{"compound": "MnFe2PdCo2", "space_group": "#99", "method": "HSEsol", "density of states within about 0.2 eV of the Fermi level [states/eV per atom]": 0.226, "spin polarisation near the Fermi level [%]": 7.06, "largest spin moment on one atom [μB]": 4.111}
{"compound": "CoNiCu6", "space_group": "#123", "method": "PBEsol+SOC", "density of states within about 0.2 eV of the Fermi level [states/eV per atom]": 0.896, "largest spin moment on one atom [μB]": 1.424, "largest orbital moment on one atom, in size [μB]": 0.140}
{"compound": "CuGeO3", "space_group": "#161", "method": "GGA-PBEsol", "density of states within about 0.2 eV of the Fermi level [states/eV per atom]": 0.430, "spin polarisation near the Fermi level [%]": -95.00, "largest spin moment on one atom [μB]": 0.619}
{"compound": "infinite-layer LaNiO2", "system": "+1.6% uniaxial strain along [001]", "method": "GGA-PBEsol", "density of states within about 0.2 eV of the Fermi level [states/eV per atom]": 0.317, "mean Fermi velocity [10⁵ m/s]": 4.889, "spin polarisation near the Fermi level [%]": -9.85, "largest spin moment on one atom [μB]": 0.135}
{"compound": "ZrCo2Sb2", "space_group": "P-3m1", "system": "at 6 GPa", "method": "WC", "density of states within about 0.2 eV of the Fermi level [states/eV per atom]": 0.749}
{"compound": "ScPt2Ge", "space_group": "Cmcm", "method": "r²SCAN", "density of states within about 0.2 eV of the Fermi level [states/eV per atom]": 0.265}
{"compound": "Hf2Al", "space_group": "#63", "method": "WC", "density of states within about 0.2 eV of the Fermi level [states/eV per atom]": 0.794}
{"compound": "Ti3Cu4", "space_group": "#139", "system": "-1.6% uniaxial strain along [001]", "method": "r²SCAN", "density of states within about 0.2 eV of the Fermi level [states/eV per atom]": 0.392, "spin polarisation near the Fermi level [%]": -8.14, "largest spin moment on one atom [μB]": 0.382, "energy relative to the unstrained cell [meV/atom]": 1.896, "uniaxial stress, positive in tension [GPa]": -2.523, "lab value": "unstrained Ti3Cu4 (I4/mmm): ordered moment = 0.17 μB (single crystal, for Ti, 5 K, single-crystal neutron diffraction)"}
{"compound": "NbAg3", "space_group": "#129", "system": "-1.5% uniaxial strain along [001]", "method": "HSE", "density of states within about 0.2 eV of the Fermi level [states/eV per atom]": 0.370}
{"compound": "RuAu2O5", "space_group": "#107", "system": "on the lattice of RuCu2O5", "method": "r²SCAN+D3(BJ)", "density of states within about 0.2 eV of the Fermi level [states/eV per atom]": 0.434}
{"compound": "TiIrCuAl5", "space_group": "P3m1", "system": "+1% biaxial strain in the (0001) plane", "method": "LDA", "density of states within about 0.2 eV of the Fermi level [states/eV per atom]": 0.464}
{"compound": "ScInGaNiO6", "space_group": "#146", "method": "r²SCAN", "density of states within about 0.2 eV of the Fermi level [states/eV per atom]": 0.441, "spin polarisation near the Fermi level [%]": 100}
{"compound": "RuNiCu", "space_group": "#44", "method": "LDA", "density of states within about 0.2 eV of the Fermi level [states/eV per atom]": 1.435, "mean Fermi velocity [10⁵ m/s]": 2.138}
{"compound": "Ti3VCo4", "space_group": "#123", "method": "r²SCAN", "density of states within about 0.2 eV of the Fermi level [states/eV per atom]": 0.571, "spin polarisation near the Fermi level [%]": 66.26, "largest spin moment on one atom [μB]": 1.407}
{"compound": "Cu3AsSe4", "space_group": "#6", "method": "HSE", "density of states within about 0.2 eV of the Fermi level [states/eV per atom]": 0.361}
{"compound": "VRuCoAl", "space_group": "#99", "method": "LDA", "density of states within about 0.2 eV of the Fermi level [states/eV per atom]": 1.074, "mean Fermi velocity [10⁵ m/s]": 1.874, "largest spin moment on one atom [μB]": 0.000}
{"compound": "Sc3CoCu2", "space_group": "#123", "method": "TM", "density of states within about 0.2 eV of the Fermi level [states/eV per atom]": 0.641, "spin polarisation near the Fermi level [%]": 10.10, "largest spin moment on one atom [μB]": 0.802}
{"compound": "ZrSnSe2Te2", "space_group": "#10", "method": "rVV10", "density of states within about 0.2 eV of the Fermi level [states/eV per atom]": 0.449, "shear modulus (Hill average) [GPa]": 10.71, "Young's modulus (Hill average) [GPa]": 28.92, "Poisson's ratio (Hill average)": 0.351}
{"compound": "Ba2Ga3Al4Ge", "space_group": "#115", "system": "+3% biaxial strain in the (001) plane", "method": "vdW-DF-cx", "density of states within about 0.2 eV of the Fermi level [states/eV per atom]": 0.281}
{"compound": "MnNi3Cu3", "space_group": "I4mm", "method": "r²SCAN", "density of states within about 0.2 eV of the Fermi level [states/eV per atom]": 0.671, "spin polarisation near the Fermi level [%]": -56.78, "largest spin moment on one atom [μB]": 3.692}
{"compound": "Co3Al4", "space_group": "#139", "method": "r²SCAN", "density of states within about 0.2 eV of the Fermi level [states/eV per atom]": 0.269, "spin polarisation near the Fermi level [%]": -5.77, "largest spin moment on one atom [μB]": 1.546}
{"compound": "TiCoPtZn", "space_group": "#216", "system": "on the lattice of TiCoNiZn", "method": "GAM", "density of states within about 0.2 eV of the Fermi level [states/eV per atom]": 0.447, "mean Fermi velocity [10⁵ m/s]": 3.205, "spin polarisation near the Fermi level [%]": 58.08, "shear modulus (Hill average) [GPa]": 94.08, "Young's modulus (Hill average) [GPa]": 250.3, "elastic constant C11 [GPa]": 305.4}
{"compound": "CrIr4", "space_group": "I4/m", "method": "r²SCAN", "density of states within about 0.2 eV of the Fermi level [states/eV per atom]": 0.894}
{"compound": "Sc5Fe4Pd", "space_group": "P4/mmm", "method": "r²SCAN", "density of states within about 0.2 eV of the Fermi level [states/eV per atom]": 0.684, "spin polarisation near the Fermi level [%]": -17.16, "largest spin moment on one atom [μB]": 2.531}